Bi2SeCl (R-3m, No. 166) by r2SCAN+rVV10 => volume 31.2 Å³/atom
AgAu2TaTe4 (P-42m, No. 111) by r2SCAN+rVV10 => volume 30.6 Å³/atom
lithium dihydrogen arsenate (LiH2AsO4) (Pna21, No. 33) by r2SCAN+D4 => volume 11.1 Å³/atom [observed: volume 11.31 Å³/atom (diffraction)]
Sr2SnSe3 (C2/c, No. 15) by DFT (r2SCAN) => volume 29.9 Å³/atom